{"compound": "GeSi5", "space_group": "Pmma", "method": "GFN1-xTB (tight binding)", "volume [Å³ per atom]": 22}
{"compound": "WMoS4", "space_group": "Cm", "system": "-2.4% biaxial strain in the (100) plane", "method": "GGA-PBE", "hole mass (harmonic mean over directions) [m_e]": 0.829}
{"compound": "tetragonal molybdenum disilicide", "system": "uniaxial [110] strain of +1.6%, laterally clamped", "method": "PET-OMAD-S (machine-learned potential)", "energy relative to the unstrained cell [meV/atom]": 4.167, "uniaxial stress, positive in tension [GPa]": 6.195}
{"compound": "α-Sn", "space_group": "Fd-3m", "method": "r2SCAN meta-GGA", "remark": "without LO-TO splitting", "highest zone-center phonon frequency [cm⁻¹]": 191, "experiment": "Sn (alpha (diamond cubic), Fd-3m): highest zone-centre phonon 196.7 cm⁻¹ (film, 300 K, Raman mapping)"}
{"compound": "SnCdCu2O4", "space_group": "P-3m1, no. 164", "system": "+1.5% (0001) biaxial strain", "method": "DFT-LDA", "remark": "doubtful: the average over energy may be far from the value at the Fermi level itself, and can even change the other way", "density of states within about 0.2 eV of the Fermi level [states/eV per atom]": 0.486}
{"compound": "InAg3Au", "space_group": "R3m, no. 160", "system": "+1.5% (0001) biaxial strain", "method": "GGA-PBEsol", "strain normal to the (0001) plane [%]": -1.447}
{"compound": "SnGe3", "space_group": "Cmcm, no. 63", "method": "GGA-PBE", "lattice constant a [Å]": 8.470, "lattice constant b [Å]": 11.97, "lattice constant c [Å]": 4.243, "density [g/cm³]": 5.198, "mean distance to the nearest neighbour [Å]": 2.537}
{"compound": "cubic barium titanate", "space_group": "Pm-3m, no. 221", "method": "r2SCAN meta-GGA", "remark": "doubtful: it includes the strain energy of another functional's geometry", "energy relative to the R3m structure [meV/atom]": 8.18}
{"compound": "SiSn", "space_group": "Fm-3m", "method": "vdW-DF-cx", "formation energy [eV per atom]": 0.3}
{"compound": "In2Bi2SeTe5", "system": "two-dimensional crystal", "method": "GGA-PBEsol", "remark": "doubtful", "electron affinity [eV]": 4.6}
{"compound": "TaSiC2", "space_group": "R3m, no. 160", "method": "GGA-PBE", "density of states within about 0.2 eV of the Fermi level [states/eV per atom]": 0.387, "mean Fermi velocity [10⁵ m/s]": 3.688}
{"compound": "Cr3TiO6", "space_group": "R3, no. 146", "system": "[1-100], [0001] shear strain component = +3%", "method": "GGA-PBE", "density of states within about 0.2 eV of the Fermi level [states/eV per atom]": 0.399, "spin polarisation near the Fermi level [%]": -96.00, "largest spin moment on one atom [μB]": 2.354, "energy relative to the unstrained cell [meV/atom]": 2.723, "shear stress [GPa]": 3.064}
{"compound": "Ni2Nb2GeSi3", "space_group": "Pm, no. 6", "method": "SevenNet-l3i5 (machine-learned potential)", "remark": "doubtful: it relaxed to a cell whose proportions differ from the given one's by over 8%", "lowest optical phonon at the zone centre (negative if imaginary) [cm⁻¹]": 112.6}
{"compound": "SnInNi3", "space_group": "Pnma, no. 62", "method": "GGA-PBE", "volume [Å³ per atom]": 15}
{"compound": "ZrHfN2", "space_group": "Fdd2, no. 43", "method": "GGA-PBEsol", "volume [Å³ per atom]": 12}
{"compound": "MoWO6", "space_group": "Imma, no. 74", "system": "ε_[010] = +0.5%, uniaxial", "method": "GGA-PBEsol", "volume [Å³ per atom]": 14}
{"compound": "Mg4SeTe3", "space_group": "P3m1, no. 156", "system": "-0.5% (0001) biaxial strain", "method": "GGA-PBE", "strain normal to the (0001) plane [%]": 0.425}
{"compound": "GeSi5N8", "space_group": "F-43m, no. 216", "method": "PW91", "volume [Å³ per atom]": 9}
{"compound": "Pt2Sn2S7Se", "space_group": "Cm, no. 8", "method": "revPBE", "remark": "doubtful: it includes the strain energy of another functional's geometry", "formation energy [eV per atom]": -0.3}
{"compound": "CuW2Ti2", "space_group": "Cm, no. 8", "system": "ε_[010] = +2%, uniaxial", "method": "GGA-PBEsol", "density of states within about 0.2 eV of the Fermi level [states/eV per atom]": 1.007, "energy relative to the unstrained cell [meV/atom]": 2.017, "uniaxial stress, positive in tension [GPa]": 2.324}
{"compound": "TaTiRu2Rh2Co2", "space_group": "Pmmm", "system": "-1.2% biaxial strain in the (001) plane", "method": "GGA-PBEsol", "calculated band gap [eV]": 0.0}
{"compound": "orthorhombic perovskite barium metaplumbate", "system": "ε_[100] = -0.5%, uniaxial", "method": "r2SCAN meta-GGA", "remark": "without LO-TO splitting", "highest zone-center phonon frequency [cm⁻¹]": 617}
{"compound": "CeTl3F6", "space_group": "Fm-3m, no. 225", "system": "at 0.5 GPa", "method": "HSE06 hybrid DFT", "largest spin moment on one atom [μB]": 0.905}
{"compound": "YLa3O6", "space_group": "Pm, no. 6", "method": "GGA-PBE", "formation energy [eV per atom]": -3.5}